formula; space group; case; method; remark; result; measured
ordered In0.875Ga0.125Se0.5S0.5; No. 156; sulfur-site antimony (site 2 of 4), 1/12 substitution; HSE06+D3(BJ); doubtful: it includes the strain energy of another functional's geometry; substitution energy E_sub 2.8 eV; -
VMo4GeSi2; I4/mcm; -; HSE06; doubtful: it includes the strain energy of another functional's geometry; heat of formation -0.4 eV per atom; -
Ni7Zn; No. 225; nickel-site platinum (next to 12 Ni), 1/28 substitution; PBEsol; doubtful; total spin magnetic moment of the cell 13.09 μ_B; -
Cs3SO4F; No. 215; fluorine-site selenium, 1/4 substitution; PBEsol; -; "calculated largest energy gap near the Fermi level 3.581 eV; calculated occupied-unoccupied gap 0.000 eV"; -
permanganate of potash; No. 62; (0 0 1) surface plane, 3.7 Å thick; HSE06; -; calculated lowest direct bandgap 3.783 eV; -
Sr2AgBi; No. 225; -; r²SCAN; -; "lattice parameter a 8.030 Å; D_calc 6.312 g cm⁻³; mean nearest-neighbor separation 3.477 Å; smallest interatomic separation 3.477 Å"; -
CaPtAs; No. 109; arsenic-site silicon (site 1 of 3), x_Si = 8.33%; r²SCAN; -; near-Fermi-level density of states (DOS, window half-width ≈ 0.4 eV) 0.377 states/eV per atom; -
MoSi2C3; No. 186; neutral carbon monovacancy (next to 4 Si), simulation box of 48 atoms; LDA; -; near-Fermi-level density of states (DOS, window half-width ≈ 0.4 eV) 0.340 states/eV per atom; -
Al6AsSb5; No. 25; neutral arsenic antisite on the aluminum site (site 4 of 4), 48-atom cell, chemical potentials of the pure elements; r²SCAN; -; E_f 1.7 eV; -
Y3As2Bi; No. 164; -; WC; -; calculated energy gap 0.0 eV; -
InGaNSb; No. 31; (1 0 0) surface plane, 5.7 Å thick; PBEsol; -; electron affinity 4.4 eV; -
LaIr3Ni2; No. 191; -; PBEsol; -; near-Fermi-level density of states (DOS, window half-width ≈ 0.4 eV) 0.927 states/eV per atom; -
ilmenite NiTiO3; R-3; Pb substituting for Ni, 1 in 8; PBEsol; not the ground state; substitution energy E_sub 0.7 eV; -
HfMn2P2; No. 139; (1 0 0) surface plane, 7.6 Å thick; LDA; -; "near-Fermi-level density of states (DOS, window half-width ≈ 0.2 eV) 0.857 states/eV per atom; spin polarization P close to the Fermi level -23.78 %; largest local magnetic moment (spin contribution) 1.130 μ_B"; -
CuAlSeTe; No. 9; -; LDA; doubtful: it includes the strain energy of another functional's geometry; heat of formation -0.4 eV per atom; -
Sr2Zn3O5; No. 71; (0 1 0) surface plane, 8.4 Å thick; r2SCAN+D3(BJ); -; electron affinity 2.6 eV; -
La6Rh2CoPt; No. 146; -; r²SCAN; -; near-Fermi-level density of states (DOS, window half-width ≈ 0.4 eV) 0.713 states/eV per atom; -
YSc2Hf3N6; C2/m; -; LDA; -; near-Fermi-level density of states (DOS, window half-width ≈ 0.4 eV) 0.237 states/eV per atom; -
LaAgIn5; No. 123; lanthanum-site strontium, 1/4 substitution; PBEsol+D3(BJ); -; near-Fermi-level density of states (DOS, window half-width ≈ 0.4 eV) 0.475 states/eV per atom; -
NiTa2F12; No. 2; sheet, 1L; LDA+U; -; largest local magnetic moment (spin contribution) 1.781 μ_B; -
CrFe5Ni6; C2/m; (100) surface, 12.1 Å film; PBEsol; doubtful; net magnetic moment μ 1.1 μB/atom; -
VW2MoSi8; No. 123; silicon-site germanium (next to 5 Si, 4 V and 1 W), 1/32 substitution; vdW-DF3-opt1; -; near-Fermi-level density of states (DOS, window half-width ≈ 0.4 eV) 0.238 states/eV per atom; -
MnGa3; P42/mnm; neutral Ga vacancy (2-fold site), 32-atom cell; r²SCAN; doubtful; "near-Fermi-level density of states (DOS, window half-width ≈ 0.4 eV) 0.364 states/eV per atom; spin polarization P close to the Fermi level 2.32 %; total spin magnetic moment of the cell 4.753 μ_B; largest local magnetic moment (spin contribution) 1.865 μ_B"; -
rutile tin(IV) oxide; No. 136; (1 0 1) surface plane, 5.3 Å thick; SevenNet-l3i5 (machine-learned potential); -; surface energy 1.3 J/m^2; -
ordered LaIn0.5Ga0.5; No. 225; (1 1 0) surface plane, 13.5 Å thick; rev-vdW-DF2; doubtful: it includes the strain energy of another functional's geometry; surface energy 1.0 J/m^2; -
CdZn3S4; R3m; (11-20) surface, 9.6 Å film; HSE06; -; calculated energy gap 3.2 eV; Cd0.25Zn0.75S (alloy, P63mc): band gap 3.2 eV (film, optical absorption)
Ag5Al4; I4/mmm; (100) surface, 8.7 Å film; EAM (force field); -; surface energy 1.1 J/m^2; -
BaCuSn; P4/nmm; -; PBEsol; without LO-TO splitting; highest-frequency Γ mode without LO–TO splitting 164 1/cm; -
ordered Hf0.25Zr0.75Sb0.5P0.5; No. 156; (11-20) surface plane, 9.5 Å thick; r²SCAN; -; work function Φ 4.1 eV; -
cesium tetrachloroplatinate(II); No. 123; platinum-site copper, 1/4 substitution; HSE06; -; substitution energy E_sub -0.1 eV; -
CoTaNbSe6; No. 8; -; LDA; -; near-Fermi-level density of states (DOS, window half-width ≈ 0.4 eV) 0.719 states/eV per atom; -
Ca2Pt3Zn; No. 166; neutral calcium monovacancy, 24-atom cell, chemical potentials of the pure elements; r²SCAN; -; E_f 2.1 eV; -